1. ζ′-Au$_{5}$Sn: TPSS density of states within about 0.2 eV of the Fermi level 0.278 states/eV per atom
2. monoclinic CuO$_{8}$Sb$_{2}$Sr$_{2}$ (C2/m): MACE-MPA-0 (machine-learned potential) formation energy -1.8 eV per atom
3. monoclinic ordered Al$_{0.25}$In$_{0.5}$Ga$_{0.25}$P$_{0.75}$Sb$_{0.25}$ (Pm), (001)-plane biaxial strain: +0.8%: SevenNet-l3i5 (machine-learned potential) energy relative to the unstrained cell 1.290 meV/atom, mean in-plane stress, positive in tension 0.996 GPa
4. hexagonal B$_{4}$GaMg (P6/mmm): PET-MAD-S 1.6 (machine-learned potential) formation energy 0.1 eV per atom
5. TiSn2NbSe8 (P3m1): BEEF-vdW density of states within about 0.4 eV of the Fermi level 0.352 states/eV per atom
6. rhombohedral MoN$_{4}$Ti$_{3}$ (R$\bar{3}$m): PBEsol volume 9 Å³ per atom
7. tetragonal CrIr$_{6}$V (P4/mmm): SevenNet-l3i5 (machine-learned potential) elastic constant C44 219.0 GPa, Poisson's ratio (Hill average) 0.280, longitudinal speed of sound in a polycrystal 5.451 km/s, transverse speed of sound in a polycrystal 3.015 km/s, elastic Debye temperature 414.4 K
8. orthorhombic AuBiCs$_{2}$ (Cmcm): r2SCAN bulk modulus 13 GPa
9. 2H-silver aluminate, (11$\bar{2}$0)-plane biaxial strain: +1.2%: r2SCAN median energy of the optical transitions 5.233 eV, energy relative to the unstrained cell 4.005 meV/atom, mean in-plane stress, positive in tension 5.025 GPa
10. rosiaite (lead metaantimonate), at 7.5 GPa: r2SCAN change in volume -6.628 %
11. In5GaSb6 (P3m1): PET-OMAD-S+D3(BJ) (machine-learned potential) volume 32 Å³ per atom
12. trigonal CrO$_{6}$RbTe (P312), at 5 GPa: HSE06 lattice constant a 5.047 Å, lattice constant c 5.861 Å, density 4.638 g/cm³, mean distance to the nearest neighbour 1.952 Å
13. tetragonal AgMgY$_{2}$ (I$\bar{4}$m2): PET-OMAD-S (machine-learned potential) formation energy -0.1 eV per atom
14. hexagonal CHF$_{3}$ (P6$_{3}$), at 3 GPa: DD-r²SCANH calculated band gap 16.2 eV
15. hexagonal nickel germanide (NiGe) (P6$_{3}$/mmc): RPA@r²SCAN energy relative to the P213 structure -121.0 meV/atom
16. orthorhombic AuC$_{4}$Nb$_{8}$Sn$_{3}$ (Imm2): PBEsol calculated band gap 0.0 eV
17. trigonal OTi$_{6}$ (P$\bar{3}$1m), (11$\bar{2}$0)-plane biaxial strain: -2.4%: HSE06 calculated band gap 0.0 eV
18. monoclinic Nb$_{12}$O$_{29}$, (100)-plane biaxial strain: +1.6%: vdW-DF3-opt2 density of states within about 0.4 eV of the Fermi level 0.179 states/eV per atom
19. rhombohedral PrRbS$_{2}$ (R$\bar{3}$m), (0001)-plane biaxial strain: -0.75%: PBEsol strain normal to the (0001) plane 0.530 %
20. hexagonal HfSTe (P$\bar{6}$m2): rev-vdW-DF2 density of states within about 0.2 eV of the Fermi level 0.498 states/eV per atom
21. NaTbS2 (R-3m): MACE-MPA-0 (machine-learned potential) formation energy -1.9 eV per atom
22. trigonal Hf$_{3}$N$_{6}$NbZr$_{2}$ (P3m1): SOGGA11 volume 11 Å³ per atom
23. orthorhombic ordered Cd$_{0.6}$Hg$_{0.4}$S (Imm2), (001)-plane biaxial strain: +1.5%: B1WC calculated band gap 1.1 eV
24. tetragonal lead dioxide (PbO$_{2}$) (I4$_{1}$/amd), (100)-plane biaxial strain: +2%: PBEsol volume 17 Å³ per atom; vs measured: unstrained PbO2 (P42/mnm): volume 13.87 Å³/atom (diffraction)
25. rhombohedral cesium hexafluorobromate (CsBrF$_{6}$) (R$\bar{3}$m): HSE06 calculated band gap 5.4 eV
26. NaScAg2Cl6 (R3), at 3 GPa: r2SCAN calculated smallest direct gap 3.196 eV
27. La6AgAuO12 (C2/m), -4.5% biaxial strain in the (001) plane, other dimensions held: r2SCAN calculated band gap 1.7 eV
28. CH6BF4N3 (R3m): HSE06+D3 electron effective mass 2.11 electron masses
29. trigonal Cl$_{2}$Fr$_{3}$H (P$\bar{3}$m1): PET-MAD-S 1.6+D3(BJ) (machine-learned potential) bulk modulus 14 GPa
30. orthorhombic Fe$_{2}$MnNi$_{7}$Pd$_{2}$ (Pmm2), (001)-plane biaxial strain: -3%: PBEsol lattice constant a 3.474 Å, lattice constant b 3.488 Å, lattice constant c 11.07 Å, density 9.784 g/cm³, mean distance to the nearest neighbour 2.460 Å, shortest distance from Pd to its first shell of neighbours 2.462 Å
31. orthorhombic Sb$_{3}$Sc$_{4}$Se (Cmmm), +1% (001) biaxial strain, out-of-plane dimension fixed: PET-OMAD-S (machine-learned potential) energy relative to the unstrained cell 2.348 meV/atom, mean in-plane stress, positive in tension 1.569 GPa
32. HfIrSb (P-42m): PBEsol longitudinal speed of sound in a polycrystal 4.318 km/s, transverse speed of sound in a polycrystal 2.237 km/s, elastic Debye temperature 269.9 K